Simulation summary

r2SCAN+U run on FeNpTiO6 (P42nm) finished: volume per atom = 11.8 Å^3/atom
r2SCAN meta-GGA run on MgPd₉Cu₂ (P4/mmm, tetragonal) finished: volume per atom = 14.5 Å^3/atom
r2SCAN meta-GGA run on Ru₅Pt₇ (Cm, monoclinic) finished: volume per atom = 14.5 Å^3/atom
r2SCAN+rVV10 run on C₁₄H₂₀Cl₄N₂O₄U (P1̄, triclinic) finished: volume per atom = 10.9 Å^3/atom [experimental value: volume 11.34 Å³/atom (100 K, diffraction)]
r2SCAN meta-GGA run on Ga₂SiO₄F₂ (Pnma, orthorhombic) finished: volume per atom = 10.3 Å^3/atom
r2SCAN meta-GGA run on Cu₂SeS (P4̄m2, tetragonal) finished: volume per atom = 18.6 Å^3/atom
r2SCAN meta-GGA run on Mg₃Rh₂Pd (P4/mmm, tetragonal) finished: volume per atom = 15.0 Å^3/atom
r2SCAN+U+rVV10 run on Fe(SO₄)₂ (C2/m, monoclinic) finished: volume per atom = 12.0 Å^3/atom